DFT results

ZnHgTe2 (space group P3m1) (+3% biaxial strain in the (11-20) plane) was studied in DFT (PBEsol) (remark: without LO-TO splitting), where its highest optical phonon frequency at Γ equals 169 cm⁻¹.
tetragonal BeZnCd₂Se₄ (space group P-42m) was studied in r2SCAN+D4, where its mean high-frequency relative permittivity equals 6.294 and its n∞ (orientational average) equals 2.509.
Within PET-OMat-S (machine-learned potential), tetragonal V₃AuCu (space group I4mm) is found to have an atomic volume of 14.0 A^3/atom.
Within RPA@r2SCAN, orthorhombic ScTi (space group Pmma) is found to have a ΔH_mix from the P63/mmc end members Ti and Sc of 69.89 meV/atom.
Within DFT (PBEsol), tetragonal RhIn₂ (space group I4/mcm) is found to have a bulk modulus B0 of 94 GPa.
orthorhombic BaCaGa₄O₈ (space group Imm2) (at 10 GPa) was studied in DFT (PBEsol), where its atomic volume equals 12.6 A^3/atom. When BaCaGa4O8 (Imm2) at ambient pressure is measured, the volume is 14.01 Å³/atom (293 K, diffraction).
orthorhombic Al₂BiSbO₈ (space group Immm) was studied in hybrid DFT (HSE06), where its calculated energy gap equals 2.37 eV.
rhombohedral TaTe₂H (space group R3m) was studied in r2SCAN+D3(BJ), where its enthalpy of formation equals -0.48 eV per atom.
monoclinic Ge₄SSe₂Te (space group C2/m) was studied in DFT (PBEsol), where its lowest q = 0 optical phonon frequency ν_opt (minus sign if imaginary) equals -98.65 cm⁻¹.
Within DFT (PBEsol), cubic CsKGeCl₆ (space group F-43m) is found to have a lowest q = 0 optical phonon frequency ν_opt (minus sign if imaginary) of 40.71 cm⁻¹.
Within DFT (PBEsol), hexagonal TiPtAl (space group P6₃/mmc) is found to have a N(E) within ~0.2 eV of EF of 0.698 states/eV per atom.
Within rev-vdW-DF2, BaSrV2O7 (space group C2) (remark: doubtful) is found to have an effective mass of electrons of 3.08 m_0.
monoclinic Zn₂Pb₂SeS₃ (space group Pm) was studied in DFT (PBEsol), where its lowest q = 0 optical phonon frequency ν_opt (minus sign if imaginary) equals 42.16 cm⁻¹, its mean high-frequency relative permittivity equals 8.966 and its n∞ (orientational average) equals 2.994.
Within PET-OMat-S+D3(BJ) (machine-learned potential), hexagonal CsZnP (space group P6₃/mmc) is found to have an atomic volume of 28.0 A^3/atom.
Within DFT (r2SCAN), monoclinic CdBiS₂Br (space group C2/m) (remark: without LO-TO splitting) is found to have a highest optical phonon frequency at Γ of 303 cm⁻¹.
Sr2AlBiO6 (space group I4/m) was studied in DFT (PBEsol), where its effective mass of electrons equals 0.37 m_0.
tetragonal LuCo₂Ge₂ (space group I4/mmm) was studied in DFT (r2SCAN) (remark: without LO-TO splitting), where its highest optical phonon frequency at Γ equals 316 cm⁻¹.
Within MS0, trigonal Al₂P (space group P-3m1) is found to have an enthalpy of formation of 0.15 eV per atom.
Within PET-OMAD-S (machine-learned potential), hexagonal Sc₂PBi (space group P6₃/mmc) (+1% biaxial strain in the (11-20) plane) is found to have an atomic volume of 21.9 A^3/atom.
Within PET-OMat-S (machine-learned potential), orthorhombic Sc₃SbSe₂ (space group Immm) (at 0.5 GPa) (remark: without LO-TO splitting) is found to have a highest optical phonon frequency at Γ of 266 cm⁻¹.
tetragonal Li₃SbTe₄ (space group I-42m) was studied in DFT (r2SCAN) (remark: doubtful), where its mean high-frequency relative permittivity equals 6.800 and its n∞ (orientational average) equals 2.608.
monoclinic Y₂ScNa₃O₆ (space group C2/m) (on the lattice of Y2ScCu3O6) was studied in DFT (r2SCAN), where its mean nearest-neighbor separation equals 1.987 Å and its average distance from the Na site to its 2 nearest neighbors equals 1.926 Å.
cubic In₃AlBi₄ (space group P-43m) was studied in PET-OMat-S+D3(BJ) (machine-learned potential), where its bulk modulus B0 equals 35 GPa.
Within PBEsol on HSE06 bands + spin-orbit coupling, PbZnSSe (space group P3m1) is found to have an isotropic average of the electron mobility at T = 300 K of 161.2 cm2/V·s, a basal-plane electron mobility at 300 K of 201.9 cm2/V·s, an electron mobility μe in the c direction at 300 K of 79.63 cm2/V·s, a μh (300 K, directional average) of 30.71 cm2/V·s, a hole mobility in the ab plane at 300 K of 20.50 cm2/V·s and a μh (∥ c, 300 K) of 51.14 cm2/V·s.